Simulation summary

Task: estimate the PBE0@PBE result for wurtzite ZnO (space group P63mc) (+1.6% biaxial strain in the (0001) plane).
Answer: computed bandgap 3.28 eV
Experimentally, unstrained ZnO (P63mc) has a band gap of 3.4 eV (0 K).

Q: What does GW (G₀W₀@PBEsol) give for 3C-SiC (space group F-43m, cubic) (at 10 GPa)?
A: The computed smallest direct gap is 5.685 eV.
Experiment gives SiC (cubic, F-43m) at ambient pressure a smallest direct gap of 6.0 eV (300 K).

Q: What does PBE give for B2 RuGa?
A: The DOS within ~0.2 eV of E<sub>F</sub> is 0.887 states/eV per atom, the mean Fermi velocity ⟨v<sub>F</sub>⟩ is 4.811 10⁵ m/s, the polarization-averaged intraband plasma energy is 7.521 eV and the direction-averaged ρλ is 5.719 10⁻¹⁶ Ω m².

Task: estimate the PBEsol result for L12 Pd<sub>3</sub>Au (remark: doubtful).
Answer: DOS within ~0.4 eV of E<sub>F</sub> 1.181 states/eV per atom

Q: What does SevenNet-l3i5 (machine-learned potential) give for HfTaC2 (space group P-3m1)?
A: The lowest ω<sub>opt</sub>(Γ) (< 0 if imaginary) is 62.36 cm^-1.

Q: What does PBEsol give for D022 TiAl<sub>3</sub>?
A: The second-order elastic constant C<sub>13</sub> is 48.82 GPa, the second-order elastic constant C<sub>33</sub> is 227.2 GPa, the second-order elastic constant C<sub>44</sub> is 98.19 GPa, the Poisson's ratio from the Hill-averaged bulk and shear moduli is 0.176, the v<sub>L</sub> (polycrystal) is 8.261 km s⁻¹ and the isotropic aggregate V<sub>S</sub> is 5.180 km s⁻¹.
Experimentally, it has a C13 of 45.5 GPa (tetragonal, single crystal), a C33 of 217.5 GPa (tetragonal, single crystal), a C44 of 92 GPa (tetragonal, single crystal) and a Poisson's ratio of 0.196 (ultrasonic pulse echo).

Task: estimate the PBEsol result for hexagonal close-packed Re (+1.2% biaxial strain in the (0001) plane).
Answer: volume 14.8 Å^3/atom
As measured, unstrained Re (P63/mmc) has a volume of 14.71 Å³/atom (diffraction).

Q: What does SevenNet-0 (machine-learned potential) give for cubic ReO<sub>3</sub> (-1% biaxial strain in the (111) plane)?
A: The elastic strain energy is 2.668 meV atom⁻¹ and the mean in-plane stress (negative in compression) is -3.145 GPa.

Q: What does PET-OMAD-S (machine-learned potential) give for LiPtAl<sub>2</sub> (space group Fm-3m, cubic) (on the lattice of LiPtGa2) (remark: without LO-TO splitting)?
A: The maximum zone-center phonon frequency (no LO-TO splitting) is 405 cm^-1.

Task: estimate the PBEsol result for galena (PbS) (space group Fm-3m) (-1.5% biaxial strain in the (001) plane).
Answer: volume 25.0 Å^3/atom
When unstrained PbS (Fm-3m) is measured, the volume is 25.86 Å³/atom (120 K, diffraction).

Q: What does LDA give for CsAu (space group Pm-3m, cubic)?
A: The electron effective mass m* is 0.21 m_0.

Task: estimate the HSE06@PBE result for rock-salt CsH (space group Fm-3m, cubic).
Answer: computed bandgap 3.17 eV
Measurements on it find a band gap of 4.4 eV (at zero pressure).

Q: What does r2SCAN give for Sc3AgN (space group Pm-3m)?
A: The lowest ω<sub>opt</sub>(Γ) (< 0 if imaginary) is 116.0 cm^-1.

Q: What does Stillinger-Weber (force field) give for zinc-blende CdS (space group F-43m, cubic) (-1.5% biaxial strain in the (111) plane)?
A: The elastic strain energy is 4.961 meV atom⁻¹ and the mean in-plane stress (negative in compression) is -2.178 GPa.

Q: What does PBEsol give for SiPt (space group Pmma, orthorhombic) (remark: doubtful)?
A: The mean Fermi velocity ⟨v<sub>F</sub>⟩ is 6.320 10⁵ m/s.

Q: What does PBE give for B2 CoAl (space group Pm-3m)?
A: The second-order elastic constant C<sub>44</sub> is 140.9 GPa, the Poisson's ratio from the Hill-averaged bulk and shear moduli is 0.247, the v<sub>L</sub> (polycrystal) is 7.274 km s⁻¹, the isotropic aggregate V<sub>S</sub> is 4.216 km s⁻¹ and the Θ<sub>D</sub> (elastic) is 615.5 K.
In experiments on it, the Debye temperature is 630 K (calorimetric, adiabatic low-temperature calorimetry).